Computed values

| Compound | Symmetry | System | Functional | Volume [Å³ per atom] | lab value |
|---|---|---|---|---|---|
| Zn3Pd2Mg | P6/mmm | - | r2SCAN | 16 | - |
| ruthenium dioxide (RuO2) | P4_2/mnm | under uniaxial strain of +1% in the [100] direction | GFN1-xTB (tight binding) | 11 | unstrained RuO2 (P42/mnm): volume = 10.45 Å³/atom (diffraction) |
| Ti2HgZnO6 | R3 | under uniaxial strain of +2.4% in the [0001] direction | PET-OMAD-S (machine-learned potential) | 11 | - |
| VHf3N4 | Pmm2 | - | PBEsol | 11 | - |
| cubic perovskite CaSnO3 | Pm-3m | - | r2SCAN50 | 12 | volume = 10.97 Å³/atom (diffraction) |
| Zn4CdTe5 | Imm2 | - | Stillinger-Weber (force field) | 29 | - |
| TaVGe4 | C2/m | pressure: 20 GPa | optB88-vdW | 14 | - |
| LiAg4I5 | R-3m | - | BEEF-vdW | 30 | - |
| CdMgO2 | Pmmn | - | r2SCAN | 11 | - |
| Sc2HgIn | Fm-3m | - | BEEF-vdW | 23 | - |
| Sn3V4Zr4Ge | I4mm | - | PET-MAD-S 1.6 (machine-learned potential) | 19 | - |
| Mn2CuAs2O8 | P-1 | - | r2SCAN | 13 | - |
| L12 ZrAl3 | Pm-3m | at 6 GPa | HSE06 | 16 | ZrAl3 (I4/mmm) at ambient pressure: volume = 17.26 Å³/atom (diffraction) |
| Ru2MgB2 | P4/mbm | - | AM05 | 10 | - |
| Sr4As2O | I4mm | - | r2SCAN | 27 | - |
| TiV2RuN2 | Imm2 | - | PBEsol | 11 | - |